Calculated properties

We ran r²SCAN on Al₃CuIrNiZr₃ (P6̄) and found that its NN Ni–Al separation is 2.46 angstrom, its NN Cu–Al separation is 2.68 angstrom, its NN Ir–Al separation is 2.71 angstrom and its NN Zr–Ir separation is 2.75 angstrom.

When CsKSiO3 (P-1) is calculated with r²SCAN, the formation energy from the elements is -2.48 eV atom⁻¹.

We ran r2SCAN+rVV10 on Rb4InBr5 (I4) and found that its electron DOS effective mass is 5.1 m_e, its electron effective density of states (Nc) at 300 K is 2.9e+20 cm^-3, its ΔE to next CB is 0.33 eV, its hole effective mass is 1.2 m_e, its m*_DOS,h is 4.5 m_e and its effective DOS N_v (T = 300 K) is 2.4e+20 cm^-3.

We ran r2SCAN+rVV10 on C₃H₄F₃NO (P2₁/c) and found that its average volume per atom is 9.8 Å³ per atom. As measured, C3H4F3NO (P21/c) has a volume of 10.55 Å³/atom (141 K, diffraction).

When Pd₄RhSc₅ (P4/mmm) is calculated with r²SCAN, the G is 38.8 GPa, the modulus of elasticity in tension is 106 GPa, the Poisson's ratio is 0.36, the density is 7.11 g/cm³, the K is 127 GPa and the elastic anisotropy (universal index) is 0.43.

When Ba₅SbP₂ (I4/mcm) is calculated with r2SCAN+rVV10, the number of electrons per f.u. not assigned to any atom is 0.16.

We ran r²SCAN on Ta₄PuO₁₂ (I4/mmm) and found that its hole eff. mass (ab plane) is 6.7 m_e and its effective mass of holes in the c direction is 8.1 m_e.

When Mo₄W₄Nb₃ (C2/m) is calculated with r²SCAN, the NN W–Mo separation is 2.72 angstrom, the NN Nb–Mo separation is 2.76 angstrom and the smallest niobium–niobium separation d_min is 2.77 angstrom.